Simulation summary

Q: What does r2SCAN give for hexagonal ThMn2Co3 [P6/mmm, hexagonal]?
A: The crystallographic density Dx is 9.46 g cm⁻³, the formation energy with respect to competing phases is 109 meV per atom, the E_coh per atom is 4.50 eV/atom and the density of states at the Fermi energy is 0.96 per eV per atom.

Task: estimate the r2SCAN+rVV10 result for double perovskite Ca2MgTeO6(010) surface.
Answer: surface energy σ 1.65 J m⁻²

Task: estimate the PBE0 result for monoclinic K8Li8Pb7RhF48 [C2, monoclinic].
Answer: formation enthalpy -2.49 eV/atom

Q: What does r2SCAN+U give for BiCoO3 [Pnma]?
A: The calculated bandgap is 1.10 eV.
Experimentally, BiCoO3 (tetragonal perovskite, P4mm) has a band gap of 1.7 eV (powder, soft X-ray emission and absorption).

Q: What does r2SCAN give for rhombohedral Y4Zn3In(11-20) surface [R-3m, rhombohedral]?
A: The E_vac − EF is 3.63 eV.

Task: estimate the r2SCAN+rVV10 result for monoclinic Ag2MgSiSe4 [Pc, monoclinic].
Answer: cell volume per atom 24.8 Å³/atom

Q: What does r2SCAN give for FeCo4Al [P3m1] (remark: 71% if the elements aren't told apart)?
A: The proportion of the equilibrium particle surface occupied by the dominant facet type is 39 %.

Task: estimate the HSE06 with spin-orbit coupling where it matters, over all directions result for SrAuO2 [C2/m].
Answer: conduction-band effective mass 0.58 m_0

Q: What does r2SCAN give for orthorhombic BaCu3Al2 [Cmmm, orthorhombic]?
A: The formation enthalpy is -0.13 eV/atom.

Task: estimate the r2SCAN+rVV10 result for Sc4SeS2 [R-3m].
Answer: crystallographic density Dx 3.91 g cm⁻³, formation energy with respect to competing phases 34 meV per atom, E_coh per atom 5.43 eV/atom and density of states at the Fermi energy 0.45 per eV per atom

Q: What does r2SCAN give for orthorhombic LuTa3O9 [Pnma, orthorhombic]?
A: The cell volume per atom is 11.5 Å³/atom.

Task: estimate the r2SCAN result for orthorhombic Zr4CuN2 [Cmcm, orthorhombic].
Answer: crystallographic density Dx 7.08 g cm⁻³, formation energy with respect to competing phases -6 meV per atom, E_coh per atom 6.42 eV/atom and density of states at the Fermi energy 0.40 per eV per atom

Task: estimate the r2SCAN+rVV10 result for tetragonal HoCu4Al8 [I4/mmm, tetragonal] (remark: 4f moments left out).
Answer: magnetization M 0.00 Bohr magnetons per atom

Task: estimate the HSE06 with spin-orbit coupling where it matters, at 300 K result for B3 BeTe (carriers: electrons).
Answer: HSE06 electron DOS mass 1.01 m_0

Task: estimate the HSE06 result for monoclinic La2GaN3 [C2/c, monoclinic].
Answer: calculated bandgap 2.63 eV

Task: estimate the PBEsol result for triclinic Ca32Ti7MoN32 [P1, triclinic] (remark: the magnetic order is undecided).
Answer: magnetization M 0.02 Bohr magnetons per atom

Q: What does r2SCAN give for hexagonal Sc2CSb [P63/mmc, hexagonal]?
A: The bulk modulus B is 106 GPa.

Task: estimate the r2SCAN result for rhombohedral ordered Ba0.5Sr3.5Al6O12Se(10-14) surface [R3m, rhombohedral].
Answer: surface energy σ 1.32 J m⁻²

Task: estimate the r2SCAN result for Br_{i} in hexagonal ordered Hf0.75Zr0.25N [P63/mmc, hexagonal] (remark: with one N atom pushed out of its site, with the framework broken).
Answer: Eb of one added Br atom -8.74 eV

Task: estimate the r2SCAN result for orthorhombic ordered Ta1.5Nb0.5Co [Imma, orthorhombic] (remark: the magnetic order is undecided).
Answer: magnetization M 0.00 Bohr magnetons per atom

Task: estimate the HSE06, as a correction to r2SCAN+rVV10 result for the (102) surface of CuHg2GaS4 [I-42m].
Answer: IP (HSE06) 5.91 eV and EA (HSE06) 4.84 eV

Q: What does PBEsol give for tetragonal YZrSn [I4/mmm, tetragonal]?
A: The calculated bandgap is 0.00 eV.

Task: estimate the r2SCAN result for Ti3Cu2O [P4132].
Answer: formation enthalpy -1.03 eV/atom

Task: estimate the r2SCAN result for hexagonal SrPd3Zn2(11-20) surface [P6/mmm, hexagonal].
Answer: surface energy σ 1.25 J m⁻²